DFT results

Crystal & Space group & Method & Remark & Result & measured \\
\hline
BaLa$_{2}$SnTe$_{2}$ & Pmmn & the RPA on formation and cohesion (on r2SCAN's orbitals) & from white Sn & random-phase-approximation (RPA) formation energy -1.54 eV atom⁻¹ & - \\
YGa2 & P6/mmm & the RPA on formation and cohesion (on r2SCAN's orbitals) & - & random-phase-approximation (RPA) formation energy -0.74 eV atom⁻¹; RPA cohesive energy 3.98 eV atom⁻¹ & formation enthalpy -204 kJ/mol (give or take 0.024, by direct synthesis calorimetry) \\
aluminum sulfide & R$\bar{3}$c & the RPA on formation and cohesion (on r2SCAN's orbitals) & - & random-phase-approximation (RPA) formation energy -1.33 eV atom⁻¹; RPA cohesive energy 4.26 eV atom⁻¹ & Al2S3 (P61): formation enthalpy -724 kJ/mol (single crystal, 298 K), cohesive energy 4.59 eV per atom (heats of formation) \\
Cr$_{5}$Ta$_{2}$TiV & P$\bar{3}$m1 & the RPA on formation and cohesion (on r2SCAN's orbitals) & from hcp Ti & random-phase-approximation (RPA) formation energy -0.14 eV atom⁻¹ & - \\
As$_{2}$B$_{10}$BeC & Cm & the RPA on formation and cohesion (on r2SCAN's orbitals) & - & random-phase-approximation (RPA) formation energy -0.07 eV atom⁻¹; RPA cohesive energy 5.21 eV atom⁻¹ & - \\
CaGe$_{2}$Ir & Cmcm & the RPA on formation and cohesion (on r2SCAN's orbitals) & - & random-phase-approximation (RPA) formation energy -0.52 eV atom⁻¹; RPA cohesive energy 4.66 eV atom⁻¹ & - \\
Y3In2 & P4/mbm & the RPA on formation and cohesion (on r2SCAN's orbitals) & from fcc In & random-phase-approximation (RPA) formation energy -0.44 eV atom⁻¹ & - \\
RbHg2O2 & P-1 & the RPA on formation and cohesion (on r2SCAN's orbitals) & - & random-phase-approximation (RPA) formation energy -0.70 eV atom⁻¹ & - \\
CdLi$_{2}$Sn & Fm$\bar{3}$m & the RPA on formation and cohesion (on r2SCAN's orbitals) & from white Sn & random-phase-approximation (RPA) formation energy -0.33 eV atom⁻¹ & - \\
beryllium selenate & I$\bar{4}$ & the RPA on formation and cohesion (on r2SCAN's orbitals) & - & random-phase-approximation (RPA) formation energy -1.50 eV atom⁻¹; RPA cohesive energy 4.07 eV atom⁻¹ & BeSeO4 (phase not stated): formation enthalpy -890.36 kJ/mol (298.15 K) \\
B$_{12}$BeN$_{2}$ & R$\bar{3}$m & the RPA on formation and cohesion (on r2SCAN's orbitals) & - & random-phase-approximation (RPA) formation energy -0.47 eV atom⁻¹; RPA cohesive energy 5.79 eV atom⁻¹ & - \\
AsBe$_{2}$N$_{3}$ & Cmc2$_{1}$ & the RPA on formation and cohesion (on r2SCAN's orbitals) & - & random-phase-approximation (RPA) formation energy -0.70 eV atom⁻¹; RPA cohesive energy 4.62 eV atom⁻¹ & - \\
copper(I) hexafluoroarsenate & R$\bar{3}$ & the RPA on formation and cohesion (on r2SCAN's orbitals) & from grey As & random-phase-approximation (RPA) formation energy -1.95 eV atom⁻¹ & - \\
As$_{2}$Cs$_{2}$Si & Ibam & the RPA on formation and cohesion (on r2SCAN's orbitals) & from grey As & random-phase-approximation (RPA) formation energy -0.59 eV atom⁻¹ & - \\
zinc-blende indium bismuthide & - & the RPA on formation and cohesion (on r2SCAN's orbitals) & - & random-phase-approximation (RPA) formation energy 0.01 eV atom⁻¹; RPA cohesive energy 2.49 eV atom⁻¹ & - \\
MnP-type platinum monogermanide & Pnma & the RPA on formation and cohesion (on r2SCAN's orbitals) & - & random-phase-approximation (RPA) formation energy -0.45 eV atom⁻¹; RPA cohesive energy 5.17 eV atom⁻¹ & formation enthalpy -0.47 eV per atom (by direct synthesis calorimetry) \\
In$_{2}$Ir & Fm$\bar{3}$m & the RPA on formation and cohesion (on r2SCAN's orbitals) & from fcc In & random-phase-approximation (RPA) formation energy -0.22 eV atom⁻¹ & - \\
AlSbO4 & R32 & the RPA on formation and cohesion (on r2SCAN's orbitals) & - & random-phase-approximation (RPA) formation energy -2.00 eV atom⁻¹; RPA cohesive energy 4.63 eV atom⁻¹ & - \\
C$_{2}$CoLa & Amm2 & the RPA on formation and cohesion (on r2SCAN's orbitals) & from ferromagnetic hcp Co & random-phase-approximation (RPA) formation energy -0.28 eV atom⁻¹ & - \\
Pt3Si & Pnma & the RPA on formation and cohesion (on r2SCAN's orbitals) & - & random-phase-approximation (RPA) formation energy -0.49 eV atom⁻¹; RPA cohesive energy 5.79 eV atom⁻¹ & Pt3Si (phase not stated): formation enthalpy -210.9 kJ/mol \\
monazite-type calcium selenate & - & the RPA on formation and cohesion (on r2SCAN's orbitals) & - & random-phase-approximation (RPA) formation energy -1.88 eV atom⁻¹; RPA cohesive energy 4.18 eV atom⁻¹ & CaSeO4 (phase not stated): formation enthalpy -265.25 kcal/mol (298 K) \\
phosphorus oxynitride & I2$_{1}$2$_{1}$2$_{1}$ & the RPA on formation and cohesion (on r2SCAN's orbitals) & - & random-phase-approximation (RPA) formation energy -1.15 eV atom⁻¹; RPA cohesive energy 4.68 eV atom⁻¹ & PON (alloy, I-42d): formation enthalpy -371.7 kJ/mol (298 K, high-temperature solution calorimetry in sodium molybdate melt) \\
Sc2Ir5AlB2 & P4/mbm & the RPA on formation and cohesion (on r2SCAN's orbitals) & - & random-phase-approximation (RPA) formation energy -0.96 eV atom⁻¹; RPA cohesive energy 6.81 eV atom⁻¹ & - \\
aluminum monotelluride & R3m & the RPA on formation and cohesion (on r2SCAN's orbitals) & - & random-phase-approximation (RPA) formation energy -0.56 eV atom⁻¹; RPA cohesive energy 3.28 eV atom⁻¹ & - \\